Computed values

Calculations on NiOsO3(OH) (P21) with r²SCAN+U yield a density of 8.05 g/cm3 and an energy relative to competing phases of -6 meV per atom.
Calculations on GdFe4Zn2Al6 (Immm) with r²SCAN yield a density of 5.84 g/cm3, an E_coh per atom of 3.93 eV per atom and a density of states at the Fermi level of 0.452 per eV per atom.
Calculations on KCo2Se2 (Pnma) with r²SCAN+rVV10 yield a formation energy per atom of -0.49 eV per atom.
With r²SCAN+D4 with independent particles and HSE06's gap, where absorption reaches 1 per μm, we obtain for ScTeI (Pmmn) (gap: HSE06, wavelength: 589, thickness: 500) an optical absorption edge taken at α = 1 μm⁻¹ of 1.90 eV.
Calculations on Na2AuAs (Cmcm) with r²SCAN yield a density of 5.88 g/cm3, an energy relative to competing phases of -78 meV per atom and an E_coh per atom of 2.70 eV per atom.
Calculations on TiP2S6 (R3) with r²SCAN yield a formation energy per atom of -0.68 eV per atom.
With r²SCAN, we obtain for TaNSe (P213) a formation energy per atom of -0.95 eV per atom.
Calculations on Zr2AlSi (Amm2) with PBE yield a total magnetic moment per atom of 0.00 μ_B/atom.
With r²SCANh, we obtain for SrCuTeF (P4/nmm) a total magnetic moment per atom of 0.00 μ_B/atom.
Calculations on Hg3Se2Cl2 (I213) with PBE yield a volume per atom of 29.3 Å^3/atom. As measured, it has a volume of 26.56 Å³/atom (diffraction).
Calculations on kosmochlor (NaCrSi2O6) with r²SCAN (remark: the magnetic order is undecided) yield a maximum atomic magnetic moment μ_max of 2.40 μ_B, a magnetization of 0.33 T and a min(E_non-FM) − E_FM of 0.0 meV per magnetic atom. In experiments on NaCrSi2O6 (C2/c), the ordered moment is 2.3 μB (for Cr).
Calculations on Zn2P2Se6 (zinc phosphorus triselenide) (R-3) with r²SCAN yield an optical dielectric constant calculated with r2SCAN of 7.72.
With r²SCAN, we obtain for VMn4CoAl2 (R3m) a maximum atomic magnetic moment μ_max of 3.49 μ_B, a magnetization of 0.23 T and a Fermi-level spin polarization magnitude of 65 %.
Calculations on HBO2 (metaboric acid) (R3) with HSE06 yield a calculated band gap of 8.40 eV.
Calculations on AcNbO4 (Cmc21) with PBE0 yield a formation energy per atom of -3.27 eV per atom.
Calculations on ScMoCl6 (P2/m) with r²SCAN+rVV10 yield a volume per atom of 24.1 Å^3/atom.